Q: What does DFT-PBEsol give for CsCdBi (P4/nmm)?
A: The lowest optical-branch frequency at the BZ center (negative for an imaginary mode) is 23.33 cm⁻¹.

Experiment gives CuInSe2 (I-42d) a band gap of 1.04 eV (chalcopyrite, single crystal, 300 K, spectroscopic ellipsometry).
Q: What does DFT-HSE06 give for alpha-CuInSe2?
A: The theoretical band-gap energy is 0.76 eV.

Q: What does MACE-MPA-0 (machine-learned potential) give for ScSi2 (P6/mmm)?
A: The lowest optical-branch frequency at the BZ center (negative for an imaginary mode) is 127.4 cm⁻¹.

Q: What does SCAN+rVV10 give for Ni3Zn (P4/mmm)?
A: The theoretical band-gap energy is 0.00 eV.

Q: What does HSE12s give for Ag2CuSnS4 (I-4)?
A: The mean density of states in a window of roughly ±0.2 eV centred on EF is 0.631 states/eV per atom.

Task: estimate the DFT-PBEsol result for Ti3RuCu4 (P4/mmm).
Answer: formation energy -0.27 eV per atom

Experiment gives unstrained TiFeCoSi (F-43m) a saturation moment per atom of 0.3108 μB (magnetometry).
Task: estimate the vdW-DF-cx result for TiFeCoSi (F-43m) (in the CrFeCoSi lattice).
Answer: net magnetic moment μ 0.25 μB per atom

Q: What does DFT-PBEsol give for K2BeO2 (I4/mmm) (remark: without LO-TO splitting)?
A: The maximum zone-center phonon frequency (no LO-TO splitting) is 1435 cm⁻¹.